formula	symmetry	case	method	remark	result	observed
Ga$_7$P$_4$As$_3$	R3m	-	PBE	-	energy of formation -0.38 eV per atom	-
NbSiC$_2$	P3m1	-	PBE	-	density 4.874 g/cm³; mean distance to the nearest neighbour 1.972 Å; lattice constant a 3.221 Å; lattice constant c 16.49 Å; mean distance from the Nb site to its 4 nearest neighbours 2.073 Å	-
NbNi3	Pmmn	-	PBEsol	-	energy of formation -0.33 eV per atom	formation enthalpy = -130 kJ/mol (give or take 0.049, by calorimetry)
GeSc$_2$Se$_2$Te$_2$	Imm2	ε_[001] = -2.4%, uniaxial	r²SCAN	-	theoretical smallest direct gap 0.672 eV	-
Ge (germanium)	-	-	GFN1-xTB (tight binding)	-	Vickers hardness (empirical estimate) 5.016 GPa; longitudinal speed of sound in a polycrystal 4.794 km/s; transverse speed of sound in a polycrystal 2.592 km/s; elastic Debye temperature 297.0 K	microindentation hardness = 800 kgf/mm² (single crystal), longitudinal speed of sound = 5.295 km/s (cubic, 0 K), transverse speed of sound = 3.1 km/s (293 K), Debye temperature = 375 K (single crystal, from elastic constants, measured elastic constants)
β-trisilicon tetranitride	P6$_3$/m	(11$\bar{2}$0) plane strained biaxially by +1%	GFN1-xTB (tight binding)	-	mean electron mass 1.30 electron masses	Si3N4 (amorphous): electron mass = 0.5 m_e (film, approximate value)
BaTi3O6	P4/mmm	-	LDA	-	theoretical band gap 0.00 eV	-
GaAs (gallium monoarsenide)	-	ε_[110] = +1%, uniaxial	PBE	doubtful: the gap is so narrow that the bands may be crossed or inverted	theoretical smallest direct gap 0.079 eV	unstrained GaAs (F-43m): band gap = 1.43 eV (bulk)
LiTaO3	Cmcm	-	PBE	-	energy of formation -2.58 eV per atom	LiTaO3 (hexagonal, R3c): formation enthalpy = -1419.2 kJ/mol, or -2.9418 eV/atom (298 K)
GeSb$_2$SeTe$_3$	-	nanosheet, uniaxially strained by +2% along a shortest lattice vector, transverse dimensions unchanged	PBE	doubtful	electron affinity 5.34 eV	-
SnSi$_2$Ge$_3$	Cm	Cm ordering	PBEsol	-	energy of formation 0.06 eV per atom	-
TaSiC$_2$	Pm	[001] axis strained by -2.25%, remaining dimensions unchanged	r²SCAN	-	density of states within about 0.4 eV of the Fermi level 0.307 states/eV per atom; energy relative to the unstrained cell 6.863 meV/atom; uniaxial stress, positive in tension -7.996 GPa	-
TaWCN	R3m	-	LAK	-	theoretical band gap 0.00 eV	-
Sr$_2$SnTiO$_6$	I4/m	-	HSEsol	-	theoretical smallest direct gap 4.704 eV	-
rock-salt TiN	Fm-3m	-	PET-MAD-S 1.6 (machine-learned potential)	-	volume 9.5 Å³ per atom	volume = 9.49 Å³/atom (diffraction)
YCrSnO5	P-1	-	PBE+U	-	largest spin moment on one atom 1.120 μB	-
MgSnF$_4$	Pmn2$_1$	-	rev-vdW-DF2	-	energy of formation -2.89 eV per atom	-
LiTiIr$_2$	Fm$\bar{3}$m	-	PBEsol	-	energy of formation -0.62 eV per atom	-
Ta$_3$TiP$_4$	Pm$\bar{3}$m	-	PET-OMat-S (machine-learned potential)	-	shear modulus (Hill average) 74.32 GPa; Young's modulus (Hill average) 194.9 GPa; elastic constant C11 383.6 GPa; elastic constant C12 66.42 GPa; elastic constant C44 42.28 GPa; Poisson's ratio (Hill average) 0.311	-
HfCuAl	F$\bar{4}$3m	-	PET-OMat-S (machine-learned potential)	-	lowest optical phonon at the zone centre (negative if imaginary) 203.7 cm⁻¹	-
ordered Ti$_{0.5}$Zr$_{0.5}$Te$_2$	P2/m	-	PBE	-	density of states within about 0.2 eV of the Fermi level 0.364 states/eV per atom	-
AgBiAsI	R3m	-	PBE+D3(BJ)	-	volume 27.5 Å³ per atom	-
CuGaO2	R3m	-	LDA	-	volume 11.4 Å³ per atom	CuGaO2 (R-3m): volume = 11.32 Å³/atom (diffraction)
GeSiCSn	Pmn2$_1$	ε_[100] = +1.5%, uniaxial	SevenNet-l3i5 (machine-learned potential)	-	energy relative to the unstrained cell 1.705 meV/atom; uniaxial stress, positive in tension 2.091 GPa	-